## V5Se4 (I4/m), (110) surface, 6.5 Å film
PBEsol results
density of states within about 0.2 eV of the Fermi level: 0.885 states/eV per atom
spin polarisation near the Fermi level: 41.09 %
largest spin moment on one atom: 0.911 μB

## rhombohedral Ti₃Mo₂ (R-3m)
rVV10 results
remark: doubtful: it includes the strain energy of another functional's geometry
formation energy: -0.09 eV/atom

## trigonal ordered AlP₀.₇₅As₀.₂₅ (P3m1)
PET-OMat-S+D3(BJ) (machine-learned potential) results
lowest optical phonon at the zone centre (negative if imaginary): 64.45 cm⁻¹

## Hf2SnS5Se (Cm)
r²SCAN+rVV10 results
remark: doubtful: it includes the strain energy of another functional's geometry
formation energy: -1.39 eV/atom

## Zr2NbMoS8 (Imm2)
rVV10 results
density of states within about 0.4 eV of the Fermi level: 0.353 states/eV per atom

## tetragonal Ta₃B₂ (P4/mbm), (101)-oriented surface, t_film = 8.7 Å
r2SCAN results
calculated band gap: 0.00 eV

## YCo2Zn (R3m)
SevenNet-l3i5 (machine-learned potential) results
volume: 16.9 Å³/atom

## orthorhombic zinc metatitanate (Cmc2₁), (010)-oriented surface, t_film = 6.8 Å
r2SCAN results
ionization potential: 6.60 eV

## AlB2-type NbB2 (P6/mmm), As substituting for Nb, 1 in 8
PBEsol results
density of states within about 0.4 eV of the Fermi level: 0.320 states/eV per atom

## tetragonal TaSiTe (P4/nmm)
optB88-vdW results
remark: doubtful: it includes the strain energy of another functional's geometry
formation energy: -0.28 eV/atom

## orthorhombic NpAl₄ (Imma)
r2SCAN results
remark: not the ground state
formation energy: -0.29 eV/atom

## triclinic KInIBr₂ (P1)
HISS+SOC results
energy of mixing from KInI3 and KInBr3 in the R3 structure: 5.292 meV/atom

## orthorhombic CaLaNiCu (Amm2), (110)-oriented surface, t_film = 5.7 Å
r2SCAN results
surface energy: 0.64 J/m2

## cubic WAl₁₂ (Im-3), Zr_Al defect, 1 in every 24 substituted
rev-vdW-DF2 results
remark: doubtful: it includes the strain energy of another functional's geometry
substitution energy: -0.01 eV

## tetragonal TiNb₂Mo₅ (I4/mmm), vanadium atom occupying a Ti lattice site, 1 in every 4 substituted
HSE06 results
substitution energy: -0.17 eV

## MoPt4 (I4/m), (100) surface, 12.4 Å film
HISS results
density of states within about 0.2 eV of the Fermi level: 0.474 states/eV per atom

## LiNbO3-type ZnGeO3 (R3c), Al substituting for Zn, 1 in 8
PBEsol results
calculated widest gap near the Fermi level: 1.469 eV
calculated gap between filled and empty levels: 0.000 eV

## hexagonal PtCu₃ (P6₃/mmc)
LDA results
remark: doubtful: it includes the strain energy of another functional's geometry
formation energy: -0.10 eV/atom
measured: PtCu3 (Pm-3m): formation enthalpy -43.19 kJ/mol (powder, direct synthesis calorimetry)

## monoclinic SrCa₄Ag₂ (P2₁/m)
MS0 results
calculated band gap: 0.00 eV

## orthorhombic SnGe₁₁ (C222), neutral V_Ge defect (site 4 of 5), supercell size: 24 atoms
r2SCAN results
mean outward shift of the defect site's first shell of neighbours: -0.202 Å
largest shift of a host atom: 0.226 Å

## Ba2C2Br (C2/c)
r2SCAN results
mean distance from Br to its 6 nearest neighbours: 3.460 Å

## CrSbSe3 (Pnma)
HSE06 results
calculated widest gap near the Fermi level: 1.287 eV
calculated gap between filled and empty levels: 1.287 eV
largest spin moment on one atom: 3.156 μB
measured: band gap 0.7 eV (polycrystal, resistivity against temperature)

## Sr4MgZnSb2As2 (Cm)
r2SCAN results
hole mass (harmonic mean over directions): 0.364 m_e
energy of mixing from Sr4MgZnSb4 and Sr4MgZnAs4 in the Cm structure: 3.014 meV/atom

## orthorhombic Co₂FeIn (Immm)
r²SCAN+rVV10 results
density of states within about 0.4 eV of the Fermi level: 0.637 states/eV per atom
spin polarisation near the Fermi level: -46.69 %
largest spin moment on one atom: 3.054 μB